DFT results

1. orthorhombic TaSiCSn (space group Pmm2), -0.5% [001] uniaxial strain: PET-MAD-S 1.6 (machine-learned potential) volume per atom 16.8 Å^3/atom
2. orthorhombic YSc₂InN₄ (yttrium scandium indium nitride) (space group Cccm): HSE06 (remark: doubtful: it includes the strain energy of another functional's geometry) energy relative to the I-4m2 ordering -8.828 meV atom⁻¹
3. tetragonal RuCo₂Pt₃Ni₂ intermetallic (space group P4mm): MACE-MPA-0 (machine-learned potential) bulk modulus K 228 GPa
4. rhombohedral SnTiC₂ (tin titanium carbide) (space group R-3m), under 6 GPa: PBE volume per atom 11.8 Å^3/atom
5. hexagonal ZrN (zirconium nitride) (space group P6₃/mmc), input structure in space group P63mc: MACE-MPA-0 (machine-learned potential) formation energy from the elements -1.41 eV per atom [expt.: ZrN (Fm-3m): formation enthalpy = -365.5 kJ/mol, or -1.894 eV/atom (298 K)]
6. trigonal ScTaP₂ (scandium tantalum phosphide) (space group P-3m1), (0001) in-plane biaxial strain of +3%: PBEsol electronic density of states near the Fermi level (within about 0.2 eV) 0.333 states/eV per atom, strain energy E_s 19.57 meV atom⁻¹, mean in-plane stress σ_∥ (positive = tensile) 6.120 GPa
7. GaBNAs (space group P3m1): PBEsol (remark: without LO-TO splitting) highest Γ-point phonon frequency 874 cm-1
8. trigonal Ta₅VB₄ (tantalum vanadium boride) (space group P-3m1): PBE formation energy from the elements -0.43 eV per atom
9. Ge3Si2 (space group R3m), -2.4% biaxial strain in the (0001) plane, other dimensions held: PBE calculated band-gap energy 0.27 eV [expt.: Si0.4Ge0.6 (alloy, amorphous): optical gap = 1.53 eV (film, hydrogenated (about 10 at.% H), E04 gap (absorption 10^4 cm-1), photothermal deflection spectroscopy)]
10. FeB-type TiSi (space group Pnma), -0.5% [010] uniaxial strain: PBEsol (remark: without LO-TO splitting) highest Γ-point phonon frequency 468 cm-1
11. rhombohedral CoVSi₄ (cobalt vanadium silicide) (space group R-3m): PBE electronic density of states near the Fermi level (within about 0.4 eV) 0.457 states/eV per atom
12. wurtzite InN, under 4.5 GPa: PBEsol relative volume change -3.036 %
13. orthorhombic TiVGe₄ (titanium vanadium germanide) (space group F222): PET-MAD-S 1.6 (machine-learned potential) lowest optical phonon frequency at Γ (imaginary shown as negative) 91.76 cm-1
14. orthorhombic TiWO₅ (titanium tungsten oxide) (space group Pmc2₁): PBE (remark: doubtful: it includes the strain energy of another functional's geometry) formation energy from the elements -2.42 eV per atom
15. Cu2ZnSnS4 (space group I-42m): PBEsol volume per atom 19.4 Å^3/atom [expt.: Cu2ZnSnS4 (I-4): volume = 20.02 Å³/atom (293 K, diffraction)]
16. alpha-GeTe (space group R3m), -0.8% biaxial strain in the (11-20) plane: CHGNet 0.3.0 (machine-learned potential) (remark: without LO-TO splitting) highest Γ-point phonon frequency 73 cm-1 [expt.: unstrained GeTe (rhombohedral ferroelectric, R3m): highest zone-centre phonon = 127 cm⁻¹ (Raman scattering)]
17. orthorhombic ordered TiSi₀.₅Ge₀.₅ (space group Pmmm), (001) in-plane biaxial strain of -0.5%: PBE+SOC electronic density of states near the Fermi level (within about 0.2 eV) 0.606 states/eV per atom
18. orthorhombic ordered In₀.₅Al₀.₅P₀.₅Sb₀.₅ (space group Pmm2): PBEsol formation energy from the elements -0.17 eV per atom
19. CoPt (space group P63/mmc), spins ferromagnetic: TPSS (remark: doubtful: it includes the strain energy of another functional's geometry) formation energy from the elements 0.00 eV per atom [expt.: CoPt (P4/mmm): formation enthalpy = -26.8 kJ/mol (ordered)]
20. monoclinic GeSiN₂O (space group Cc), (001) in-plane biaxial strain of +3%: PBE0@PBE calculated band-gap energy 5.40 eV
21. Si3H (space group P-3m1), +2% biaxial strain in the (0001) plane, other dimensions held: PBEsol0 calculated minimum vertical band gap 2.500 eV
22. tetragonal Nb₃Ga₂ intermetallic (space group P4/mbm), cell parameters taken from Zr₃Ga₂: PBEsol ⟨d_NN⟩ 2.718 angstrom, mean distance between the Nb site and its first-shell neighbors 2.978 angstrom
23. Ru2FePb (space group Fm-3m): r2SCAN volume per atom 15.5 Å^3/atom
24. rhombohedral GeSe: SCAN calculated minimum vertical band gap 0.504 eV [expt.: GeSe (Pnma): smallest direct gap = 1.15 eV (single crystal, room-temperature absorption)]